Calculated properties

MACE-MPA-0 (machine-learned potential) run on Hg3S2Se4Zn3 [Cm, No. 8] finished: lowest optical-branch frequency at the BZ center (negative for an imaginary mode) = 18.58 1/cm
PET-OMat-S (machine-learned potential) run on CdPb2S4Sn [P4mm, No. 99] finished: formation enthalpy = -0.49 eV atom⁻¹
DFT (PBEsol) run on CdZnO2 [Pmmn] finished: mass density = 7.633 g/cm3, average nearest-neighbour interatomic distance = 2.156 angstrom, lattice constant a = 3.125 angstrom, cell length b = 4.564 angstrom, c lattice constant = 6.400 angstrom, average Cd-site bond length (6 nearest neighbors) = 2.330 angstrom
DFT (r2SCAN) run on Cd2ScZn [Fm-3m, No. 225] finished: bulk modulus B0 = 77 GPa
EAM (force field) run on FeNiPdPt [I-4m2, No. 119] (remark: without LO-TO splitting) finished: highest optical phonon frequency at Γ = 255 1/cm
Hartree-Fock run on KHF2 (potassium acid fluoride) [P63/mmc, No. 194] finished: theoretical smallest direct gap = 17.06 eV
DFT (r2SCAN) run on Ba2Se3Sr2Te [I4/mmm, No. 139] finished: electron band mass = 0.40 m₀
DFT (PBEsol) run on Ag2S2Zn [P21/c, No. 14] finished: isotropic shear modulus μ (Hill approximation) = 9.23 GPa, E_Hill = 26.62 GPa, νH = 0.442, polycrystalline longitudinal sound velocity = 3.770 km s⁻¹, transverse elastic wave velocity in the polycrystal = 1.218 km s⁻¹
PBEsol+DMFT run on cubic Laves phase Co2Y [Fd-3m, No. 227], (111) plane strained biaxially by +1.6% finished: maximum dynamically screened moment of a d shell in the paramagnetic state = 0.407 μ_B, maximum instantaneous local moment of a d shell = 1.498 μ_B, quasiparticle mass renormalization = 1.667
DFT (PBEsol) run on CuSiF6 (copper silicofluoride) [P-31c, No. 163], using the CuGeF6 cell parameters finished: highest spin magnetic moment among all atomic sites = 0.785 μ_B
MACE-MPA-0 (machine-learned potential) run on Mg4IrNiIn2 [P-6m2] finished: formation enthalpy = -0.24 eV atom⁻¹
optB86b-vdW run on Nb3Ru4Zn [R-3m] (remark: doubtful: it includes the strain energy of another functional's geometry) finished: formation enthalpy = -0.26 eV atom⁻¹
DFT (r2SCAN) run on Mg4Sn3 [Immm, No. 71], pressure: 1 GPa finished: mean density of states in a window of roughly ±0.2 eV centred on EF = 0.366 states/eV per atom
PET-OMAD-S+D3(BJ) (machine-learned potential) run on C2H7N3O2 [P-1], at 3 GPa finished: atomic volume = 6.8 Å³ per atom [lab value: C2H7N3O2 (P-1) at ambient pressure: volume 7.98 Å³/atom (293 K, diffraction)]
DFT (PBEsol) run on As4In2MgSn [Fmm2, No. 42] finished: atomic volume = 27.9 Å³ per atom
DFT (PBEsol) run on CuMgO4Zn2 [I-42m, No. 121] finished: theoretical band gap Eg = 0.00 eV